Q: What does EAM (force field) give for CoAg3Cu2 (P4mm, tetragonal) (remark: without LO-TO splitting)?
A: The ω_max(Γ) is 241 1/cm.

Task: estimate the PET-OMAD-S+D3(BJ) (machine-learned potential) result for SnGeS2Se2 (Pm, monoclinic) (+2.4% strain applied along the [001] axis).
Answer: wavenumber of the lowest-lying optical phonon at the Brillouin zone centre (negative if imaginary) 78.85 1/cm

Task: estimate the PBEsol result for ZnTiO3 (Pm-3m).
Answer: volume per atom 11 Å³ per atom

Q: What does CHGNet 0.3.0 (machine-learned potential) give for BaSrV2O6 (P-6m2) (remark: without LO-TO splitting)?
A: The ω_max(Γ) is 659 1/cm.

Q: What does MACE-MPA-0 (machine-learned potential) give for SiO2 (P6222) (remark: without LO-TO splitting)?
A: The ω_max(Γ) is 1162 1/cm.
Experimentally, SiO2 (rutile (stishovite), P42/mnm) has a highest zone-centre phonon of 967 cm⁻¹ (Raman scattering).

Task: estimate the LDA result for a 2D slab of tin(II) sulfide (uniaxially strained by +3.2% along a shortest lattice vector, transverse dimensions unchanged).
Answer: strain energy E_s 5.272 meV/atom and σ_2D (uniaxial, tensile positive) 1.313 N/m

Task: estimate the PBEsol result for Hf3Ru2CoAs3 (Amm2, orthorhombic).
Answer: electronic density of states near the Fermi level (within about 0.2 eV) 0.527 states/eV per atom

Q: What does PBE give for wurtzite HgS (P63mc) (-2.4% uniaxial strain along [11-20])?
A: The volume per atom is 27 Å³ per atom.
Experimentally, unstrained HgS (F-43m) has a volume of 25.05 Å³/atom (diffraction).

Q: What does r2SCAN give for CsFe2Se3 (Cmcm, orthorhombic) (remark: not the ground state)?
A: The electronic density of states near the Fermi level (within about 0.4 eV) is 0.618 states/eV per atom, the spin polarization around the Fermi energy is 11.75 % and the largest atomic spin magnetic moment is 3.060 μB.
Experimentally, CsFe2Se3 (Cmcm) has an ordered moment of 1.77 μB (for Fe, 3 K, neutron powder diffraction).

Q: What does PBE give for NbAl (P-6m2, hexagonal)?
A: The volume per atom is 17 Å³ per atom.

Q: What does HSEsol give for ordered In0.75Ga0.25Te (I422, tetragonal) (under biaxial strain of +3% in the (110) plane, other dimensions fixed)?
A: The calculated band gap is 0.6 eV.

Q: What does PBEsol give for Y2ScAlO6 (P4/mmm, tetragonal)?
A: The formation energy from the elements is -3.3 eV/atom.